DFT results

r²SCAN predicts that ordered Zr₀.₅Hf₀.₅O₂ (space group No. 115) (under 6 GPa pressure) has an electron band mass of 0.86 m_e. CHGNet 0.3.0 (machine-learned potential) predicts that BaPbNb2O6 (space group P4mm) (+2% biaxial strain in the (001) plane) has a V/N of 14.5 Å^3/atom. rigid-ion Morse (force field) gives theta-Al₂O₃ (+1% uniaxial deformation along [010], cell otherwise fixed) a lowest zone-centre optic mode frequency (negative when imaginary) of 178.2 cm-1. GGA-PBEsol predicts that hexagonal La₂O₂S ((101̄0) plane strained biaxially by +1.2%) has a lowest zone-centre optic mode frequency (negative when imaginary) of 102.1 cm-1, an ε_∞ (isotropic average) of 5.365 and a long-wavelength refractive index n_∞ averaged over polarisation directions of 2.316. In the lab, unstrained La2O2S (P-3m1) shows an electronic permittivity of 4.67 and a refractive index of 2.21. r²SCAN predicts that Ca4ZnBi (space group P4mm) (remark: doubtful) has a near-Fermi-level density of states (DOS, window half-width ≈ 0.2 eV) of 0.458 states/eV per atom. GGA-PBE predicts that YGaAlN₃ (space group No. 8) (+3% uniaxial deformation along [100], cell otherwise fixed) has a lowest zone-centre optic mode frequency (negative when imaginary) of 133.1 cm-1, an ε_∞ (isotropic average) of 5.919 and a long-wavelength refractive index n_∞ averaged over polarisation directions of 2.433. GGA-PBEsol predicts that HfCrC₂ (space group No. 123) (remark: not the ground state) has a c12 of 167.9 GPa, a c13 of 105.8 GPa, a c33 of 512.7 GPa, a c44 of 154.0 GPa, a maximum local spin moment of 1.647 μB and a ν_H of 0.225. GGA-PBEsol gives SnS (space group Pnma) (-1.5% biaxial strain in the (100) plane) a ΔE vs. the undeformed cell of 3.393 meV/atom and an average in-plane stress (tensile positive) of -1.544 GPa. r²SCAN gives KAlZr₂O₆ (space group No. 38) (relaxed from the Cm phase) a calculated smallest valence-to-conduction band gap at the same k-point of 3.941 eV. LDA (VWN) gives TaNbC2 (space group P-6m2) (+2.4% biaxial strain in the (11-20) plane) a calculated electronic band gap of 0.00 eV. LDA predicts that Ca3PI3 (space group Pm-3m) has a direction-averaged hole mass m_h (harmonic mean) of 0.354 m_e. GGA-PBE gives ordered In₀.₂₅Al₀.₇₅Sb (space group No. 38) (-1% [001] uniaxial strain) a direction-averaged hole mass m_h (harmonic mean) of 0.119 m_e, a ΔE vs. the undeformed cell of 0.474 meV/atom and a uniaxial stress (+ tensile, − compressive) of -0.472 GPa.